First-principles data

We ran DFT (PBEsol) on AuIn$_{4}$ [C2/m, No. 12] (uniaxial strain ε = -1.6% along [010]) and found that its unit-cell edge length a is 6.225 angstrom, its lattice constant b is 3.511 angstrom, its c is 11.17 angstrom, its ρ is 9.094 g/cc, its nearest-neighbor distance averaged over all atoms is 2.932 angstrom and its shortest center-to-vertex distance in the Au coordination polyhedron is 2.801 angstrom.

When Hg$_{3}$ZnSe$_{2}$TeS [Pm, No. 6] is calculated with AM05, the average volume per atom is 28 Å³ per atom.

We ran DFT (PBE) on ordered Sn$_{0.75}$Ge$_{0.25}$O$_{2}$ [C2/m, No. 12] and found that its unit-cell edge length a is 9.441 angstrom, its lattice constant b is 6.328 angstrom, its c is 4.766 angstrom, its ρ is 6.494 g/cc, its nearest-neighbor distance averaged over all atoms is 1.990 angstrom and its ∠(a, c) of the conventional cell is 90.23 degrees.

When ZrGeSiO6 [P2] is calculated with DFT (PBEsol), the conduction-band effective mass is 0.84 mₑ.

When brizziite (NaSbO$_{3}$) (+1% (0001) biaxial strain) is calculated with PET-OMat-S (machine-learned potential), the average volume per atom is 14 Å³ per atom. Experiment gives unstrained NaSbO3 (R-3) a volume of 12.92 Å³/atom (diffraction).

When wurtzite InSb [P63mc] (+2% biaxial strain in the (0001) plane, other dimensions held) is calculated with DFT (PBEsol), the strain energy per atom is 7.382 meV per atom and the direction-averaged in-plane stress σ$_{ip}$ (positive for tension) is 1.863 GPa.

We ran PBE+U on Cs$_{2}$Fe$_{3}$HfF$_{12}$ [C2/m, No. 12] and found that its unit-cell edge length a is 13.12 angstrom, its lattice constant b is 7.594 angstrom, its c is 7.911 angstrom and its ∠(a, c) of the conventional cell is 123.6 degrees.

When CoNiSn2 [P4/mmm] is calculated with DFT (PBE) (remark: without LO-TO splitting), the maximum zone-center phonon frequency (no LO-TO splitting) is 166 1/cm.

When LuScSi2O7 [C2] (+1.2% biaxial strain in the (100) plane) is calculated with DFT (PBEsol), the largest Sc–ligand distance in the first coordination shell is 2.135 angstrom and the strain along the (100) plane normal is -1.018 %.

We ran PET-MAD-S 1.6 (machine-learned potential) on Rb$_{2}$SiF$_{6}$ [Fm$\bar{3}$m, No. 225] (uniaxial strain ε = -0.5% along [111]) and found that its average volume per atom is 16 Å³ per atom.

When Au$_{2}$AgIn [Pmm2, No. 25] is calculated with PET-OMat-S (machine-learned potential), the average volume per atom is 19 Å³ per atom.

We ran GFN1-xTB (tight binding) on ordered AlP$_{0.875}$As$_{0.125}$ [Pmm2, No. 25] (uniaxial strain ε = +2% along [010]) and found that its strain energy per atom is 2.408 meV per atom and its tension-positive uniaxial stress is 1.748 GPa.

We ran DFT (PBEsol) on Li$_{3}$SbNi$_{2}$O$_{6}$ [C2/c, No. 15] (remark: doubtful: it includes the strain energy of another functional's geometry) and found that its relative energy taking the C2/m atomic ordering with 67% unlike-species pairs as zero is 92.73 meV per atom.

When cubic GaSb is calculated with DFT-LDA (remark: doubtful: the gap is so narrow that the bands may be crossed or inverted), the theoretical energy gap is 0.1 eV. Experiment gives it a band gap of 0.7 eV (zincblende, 300 K).

We ran PBE0 on ordered AlP$_{0.25}$Sb$_{0.75}$ [Pmm2, No. 25] (+2% (001) biaxial strain) and found that its theoretical E$_{g}$^dir is 1.976 eV.

When 2H-SnS$_{2}$ [P$\bar{3}$m1, No. 164] is calculated with PET-OMat-S+D3(BJ) (machine-learned potential), the formation energy is -0.5 eV/atom. Measurements on it find a formation enthalpy of -150 kJ/mol (298 K, thermochemical tables).

We ran DFT (PBEsol) on ordered Si$_{0.75}$Ge$_{0.25}$O$_{2}$ [R$\bar{3}$, No. 148] and found that its average volume per atom is 8 Å³ per atom.

When CoPt$_{2}$Fe [P4/mmm, No. 123] is calculated with DFT (PBE), the ρ is 15.21 g/cc, the nearest-neighbor distance averaged over all atoms is 2.683 angstrom, the unit-cell edge length a is 3.828 angstrom, the c is 3.762 angstrom and the mean distance d$_{avg}$ of the 12 nearest atoms from the Pt site is 2.691 angstrom.

When NaCu$_{2}$ [Fd$\bar{3}$m, No. 227] is calculated with DFT (PBEsol), the average DOS within approximately ±0.2 eV of the Fermi level is 0.275 states/eV per atom, the Hill-averaged shear modulus G$_{H}$ is 38.16 GPa, the Hill-averaged Young's modulus is 97.11 GPa, the C$_{11}$ is 115.4 GPa, the C$_{12}$ is 48.99 GPa and the C$_{44}$ is 41.89 GPa.

When ordered GaP$_{0.75}$As$_{0.25}$ [Cm, No. 8] (uniaxial strain ε = -1.5% along [010]) is calculated with PET-OMAD-S (machine-learned potential), the strain energy per atom is 1.662 meV per atom and the tension-positive uniaxial stress is -1.745 GPa.

When ordered GaTe$_{0.75}$S$_{0.25}$ [P3m1, No. 156] is calculated with PBE+D3(BJ) (remark: without LO-TO splitting), the maximum zone-center phonon frequency (no LO-TO splitting) is 290 1/cm.

We ran rev-vdW-DF2 on Ba$_{2}$Ni$_{5}$Ge$_{4}$ [C2/m, No. 12] (-1.6% (010) biaxial strain) and found that its theoretical energy gap is 0.0 eV.

When Mn$_{3}$HgS$_{3}$Se [Pm, No. 6] is calculated with DFT (PBE), the formation energy is -0.5 eV/atom.

When YNi$_{3}$ [Pm$\bar{3}$m, No. 221] is calculated with PET-OMat-S (machine-learned potential), the Hill-averaged shear modulus G$_{H}$ is 54.82 GPa, the Hill-averaged Young's modulus is 142.4 GPa, the C$_{11}$ is 170.0 GPa, the C$_{12}$ is 91.80 GPa, the C$_{44}$ is 68.73 GPa and the Poisson's ratio (Hill) is 0.299.